Simulation summary

| Formula | Symmetry | Case | Method | Remark | Result | measured |
|---|---|---|---|---|---|---|
| BaIn2TeSe3 | C2 | - | r2SCAN+SOC | - | atomic volume 33.6 Å^3/atom | - |
| orthorhombic Mg₄MnSe₂Te₃ | Imm2 | - | TASK | not the ground state | magnetic moment per atom 0.50 μ_B/atom | - |
| monoclinic PbSSe₃Zn₃ | Cm | - | r2SCAN50+SOC | - | atomic volume 24.4 Å^3/atom | - |
| orthorhombic potassium calcium bromide (KCaBr₃) | Cmcm | - | DFT-PBEsol | without LO-TO splitting | highest phonon wavenumber at q = 0 (without LO–TO splitting) 219 cm-1 | - |
| orthorhombic Al₂AsBi | C222 | constrained to the Al₂AsSb lattice | DFT-r2SCAN | - | mean nearest-neighbour distance 2.509 Å; average distance from the Bi site to its 4 nearest neighbors 2.684 Å | - |
| monoclinic strontium scandium oxide (Sr₂Sc₂O₅) | C2/m | - | DFT-PBEsol | - | atomic volume 14.5 Å^3/atom | - |
| tetragonal AlRh₂Ni intermetallic | P4/mmm | - | DFT-r2SCAN | - | atomic volume 12.7 Å^3/atom | - |
| CuPt-ordered Ga₀.₅Al₀.₅As | R3m | under biaxial strain of -1.5% in the (0001) plane | DFT-HSE06 | - | calculated lowest direct bandgap 1.913 eV | - |
| rhombohedral barium silver phosphide (Ba₂AgP) | R3m | - | WC | - | conduction-band effective mass 0.38 m0 | - |
| hexagonal C₂GeTi₄Zn | P-6m2 | - | DFT-r2SCAN | - | D(E) averaged from about 0.2 eV below to about 0.2 eV above EF 0.422 states/eV per atom | - |
| trigonal zirconium titanium telluride (ZrTi₂Te₆) | P-31m | - | r2SCAN+D3(BJ) | - | ρ_calc 6.206 g/cm3; mean nearest-neighbour distance 2.791 Å; a-axis length 6.680 Å; unit-cell edge length c 6.596 Å; average distance from the Zr site to its 6 nearest neighbors 2.869 Å | - |
| trigonal Y₂Pt₃RhAl₂ intermetallic | P3m1 | - | DFT-PBEsol | - | frequency of the lowest Γ-point optical mode (negative values denote imaginary frequencies) 66.93 cm-1; phonon-limited basal-plane resistivity at room temperature 18.53 μΩ cm; phonon-limited resistivity along the c axis at room temperature 25.04 μΩ cm; electron-phonon coupling parameter 0.311; electron mean free path (EMFP) at room temperature 7.814 nm | - |
| tetragonal BaMgIn₃ intermetallic | I-4m2 | under biaxial strain of +1% in the (001) plane | SevenNet-0 (machine-learned potential) | - | atomic volume 30.8 Å^3/atom | - |
| InGaAl2N4 | P-42m | - | DFT-HSE06 | - | calculated lowest direct bandgap 3.132 eV | - |
| tetragonal BiOS | I4/mmm | - | BEEF-vdW | - | atomic volume 19.7 Å^3/atom | - |
| orthorhombic lanthanum gold germanide (La₂AuGe) | Amm2 | - | DFT-HSE06 | - | formation energy -0.89 eV atom⁻¹ | - |
| orthorhombic CSi₃W₄ | Fmm2 | - | DFT-r2SCAN | - | ρ_calc 12.48 g/cm3; mean nearest-neighbour distance 2.371 Å; a-axis length 6.152 Å; lattice parameter b 6.653 Å; unit-cell edge length c 10.81 Å; average bond length from C to its 6 closest atoms 2.361 Å | - |
| hexagonal tungsten gallium carbide (W₂GaC) | P6₃/mmc | under an applied pressure of 4.5 GPa | DFT-r2SCAN | - | atomic volume 13.0 Å^3/atom | - |
| A15 Ti3Hg | Pm-3n | - | PBEsol+DMFT | - | largest long-lived d-shell local moment in the paramagnetic state 0.174 Bohr magnetons; largest instantaneous d-shell magnetic moment 1.697 Bohr magnetons; quasiparticle mass enhancement 1/Z 1.242 | - |
| monoclinic PdSe₂Te₃ | P2/m | - | DFT-HSE06 | - | atomic volume 27.0 Å^3/atom | - |
| trigonal S₅Se₃Sn₃Ti | P3m1 | - | rVV10 | - | formation energy -0.61 eV atom⁻¹ | - |
| trigonal Ni₂AuSn₂ intermetallic | P3m1 | - | MACE-MPA-0 (machine-learned potential) | - | elastic modulus C44 39.20 GPa; ν (Hill average) 0.336; longitudinal sound speed in the polycrystalline material 4.061 km s⁻¹; aggregate shear-wave velocity VS 2.018 km s⁻¹; Debye temperature derived from elastic moduli 260.1 K | - |
| cubic strontium telluride (SrTe) | F-43m | - | evGW@r2SCAN | - | calculated lowest direct bandgap 4.980 eV | SrTe (Fm-3m): smallest direct gap 3.6 eV (optical spectroscopy) |
| Pd4NiAu | P4/mmm | - | EAM (force field) | without LO-TO splitting | highest phonon wavenumber at q = 0 (without LO–TO splitting) 233 cm-1 | - |